crystal; symmetry; case; theory; remark; result; experiment
MgMnNi4SnGe; F-43m; -; r²SCAN; -; "crystal density 8.01 g cm⁻³; energy relative to competing phases 65 meV atom⁻¹; cohesive energy 4.06 eV atom⁻¹; DOS(EF) 0.43 per eV per atom"; -
WTiC2(10-17) surface; R-3m; -; r²SCAN; -; work function φ 4.38 eV; -
Ca2WO5; P21; (100) surface; r²SCAN+U; -; surface energy γ 0.80 J/m²; -
InGaP2; R3m; -; HSE; -; computed Eg 1.59 eV; InGaP2 (phase not stated): band gap 1.83 eV (p-type)
MoB2; R-3m; -; GGA-PBEsol; -; bulk modulus B0 318 GPa; MoB2 (P6/mmm): bulk modulus 317 GPa (powder, synchrotron XRD in a diamond anvil cell to 32.1 GPa)
ZrHfO4; I-4m2; temperature: 300; HSE; -; BTE-predicted c-direction phonon thermal conductivity κph at 300 K in HSE06 5.58 W/m-K; -
Ga2Se5; Pnn2; -; HSE; -; computed Eg 2.00 eV; -
NbON; I4_1md; gap: HSE06, wavelength: 248, period: 100, width: 30, height: 150; Meep, on r²SCAN with the gap of HSE06; -; "wire-grid polarizer extinction ratio at 248 nm 41.4 dB; TM transmittance of the wire-grid polarizer at 248 nm 40 %"; -
Au5Na3S4(11-20) surface; R-3m; -; r²SCAN; perhaps lowered by a distortion; surface energy γ 0.39 J/m²; -
Ta4Ti3Ca5N12; P-3m1; -; r²SCAN; -; computed Eg 0.00 eV; -
ThSi2-type YSi2; -; -; r²SCAN; -; total magnetic moment per atom 0.00 Bohr magnetons per atom; -
Ti7Be4PbSr6BaO26; Cm; -; HSE; -; "computed direct band gap 3.47 eV; computed energy gap including spin-orbit interaction 3.15 eV"; -